Computed values

formula  space group  system  theory  remark  maximum zone-center phonon frequency (no LO-TO splitting) [cm⁻¹]  experimental value
CsPbCO3F  P-6m2  -  LDA  without LO-TO splitting  1449  highest zone-centre phonon = 1407 cm⁻¹ (vibrational spectroscopy)
Ba2SrB2O6  R-3m  -  PBEsol  without LO-TO splitting  1210  -
AlCu  P6/mmm  ε_[1-100] = +2.4%, uniaxial  HSE06  doubtful: differences from other cells or methods may come from unequal k-meshes, smearings or other settings; without LO-TO splitting  343  -
Cs4BaSr3Bi4  I-42m  -  PBEsol  without LO-TO splitting  132  -
KTlHfF6  P312  -  r²SCAN  without LO-TO splitting  574  -
Mg3Cd3Se5Te  P3m1  -  PBEsol  without LO-TO splitting  304  -
rock-salt PbSe  -  uniaxial [111] strain of -3.6%, laterally clamped  HSE06  without LO-TO splitting  60  unstrained PbSe (Fm-3m): zone-centre TO phonon = 44 cm⁻¹ (300 K)
1T-PtTe2  -  under biaxial strain of -2.4% in the (0001) plane  rev-vdW-DF2  without LO-TO splitting  174  -